Simulation summary

| formula | symmetry | case | functional | result | observed |
|---|---|---|---|---|---|
| MgMoO4 | C2/c | - | HSE06 | theoretical E_g (direct) 4.414 eV | MgMoO4 (C2/m): band gap 4.97 eV (single crystal, optical absorption edge) |
| LiRhS2 | P-3m1 | - | HSE06 | theoretical E_g (direct) 2.199 eV | - |
| NaPbTlBr₆ | P312 | - | DD-r2SCANH | theoretical E_g (direct) 3.238 eV | - |
| In₂S₃ | R3̄c | [0001]–[11̄00] shear strain: +4.5% | HSE06 | theoretical E_g (direct) 1.694 eV; E_strain 2.926 meV/atom; shear stress 0.931 GPa | unstrained In2S3 (β, I41/amd): smallest direct gap 2.03 eV (300 K, optical) |